Computed values

Zr<sub>4</sub>V<sub>4</sub>W<sub>3</sub>Re (C2/m, No. 12) (ε = +2% along [100], all other strain components zero) was studied in GGA-PBE (remark: doubtful), where its density of states within about 0.4 eV of the Fermi energy equals 0.987 states/eV per atom.
Zn<sub>4</sub>Te<sub>3</sub>Se (P-43m, No. 215) was studied in DFT-LDA, where its bulk modulus B<sub>0</sub> equals 59 GPa.
Li<sub>8</sub>SnO<sub>6</sub> (octalithium stannate) (R-3, No. 148) was studied in HSE06@PBE, where its computed E<sub>gap</sub> equals 5.81 eV.
W<sub>2</sub>Mo<sub>2</sub>Ge<sub>3</sub>Si<sub>5</sub> (Pm, No. 6) (uniaxially strained by +2% along [010]) was studied in GGA-PBEsol, where its average volume per atom equals 14.1 Å3/atom.
V<sub>2</sub>Se<sub>5</sub> (I4/mmm, No. 139) was studied in PET-MAD-S 1.6 (machine-learned potential), where its average volume per atom equals 34.0 Å3/atom.
Measurements on Si0.75Ge0.25 (diamond-type random alloy, Fd-3m) find a highest zone-centre phonon of 502 cm⁻¹ (film, 300 K, Raman scattering). Within GFN1-xTB (tight binding), GeSi<sub>3</sub> (P3m1, No. 156) (under 2 GPa pressure) (remark: without LO-TO splitting) is found to have a highest Γ-point phonon frequency of 464 cm^-1.
HgZnS<sub>2</sub> (R3m, No. 160) was studied in GGA-PBE, where its average volume per atom equals 23.4 Å3/atom.
Within PET-OMAD-S+D3(BJ) (machine-learned potential), Sn<sub>3</sub>GeS<sub>4</sub>Se<sub>4</sub> (P-3m1, No. 164) is found to have a Hill-averaged shear modulus G<sub>H</sub> of 22.76 GPa, a modulus of elasticity (Hill average) of 58.16 GPa, a single-crystal elastic constant C11 of 115.9 GPa, a single-crystal elastic constant C12 of 42.29 GPa, a single-crystal elastic constant C13 of 26.40 GPa and a single-crystal elastic constant C33 of 38.15 GPa.
Within PET-MAD-S 1.6 (machine-learned potential), NaAgClBr (R3m) (remark: without LO-TO splitting) is found to have a highest Γ-point phonon frequency of 176 cm^-1.
Within PBE+D3(BJ), InGa<sub>3</sub>TeSe<sub>3</sub> (P3m1, No. 156) is found to have a bulk modulus B<sub>0</sub> of 29 GPa.
Within SevenNet-l3i5 (machine-learned potential), GeHfO<sub>4</sub> (Cmmm, No. 65) is found to have a formation enthalpy of -2.52 eV per atom.
Within MACE-MPA-0 (machine-learned potential), Si<sub>3</sub>GeO<sub>8</sub> (C2/m, No. 12) is found to have a formation enthalpy of -2.52 eV per atom.
Within GGA-PBEsol, Ba2FeNbO6 (P4/mmm) (+3% uniaxial strain along [100]) (remark: not the ground state) is found to have a c-axis length of 8.101 Å, a theoretical density of 6.542 g/cm^3, a ⟨d<sub>NN</sub>⟩ of 2.134 Å, a shortest bond length from Nb to its first coordination sphere of 1.952 Å, a longest Nb–X distance (X = first-shell neighbor) of 2.053 Å and an average strain perpendicular to the loading direction of -0.890 %.
TaVO5 (Pmn21) was studied in GGA-PBEsol, where its computed E<sub>gap</sub> equals 1.66 eV.
Within GGA-PBEsol, CaCdS<sub>2</sub>O<sub>8</sub> (Amm2, No. 38) (uniaxially strained by +1.2% along [100]) is found to have a longest O–X distance (X = first-shell neighbor) of 1.494 Å and an average strain perpendicular to the loading direction of -0.239 %.
Experiment gives MnGe (P213) an ordered moment of 1.81 μB (for Mn, in a model of a helix of constant moment, at 1.8 K, by neutron diffraction, on a powder). B20-type manganese monogermanide (under biaxial strain of +0.75% in the (001) plane) was studied in GGA-PBE, where its density of states within about 0.2 eV of the Fermi energy equals 0.387 states/eV per atom, its spin polarization around the Fermi energy equals -37.88 % and its maximum local spin moment equals 2.332 μB.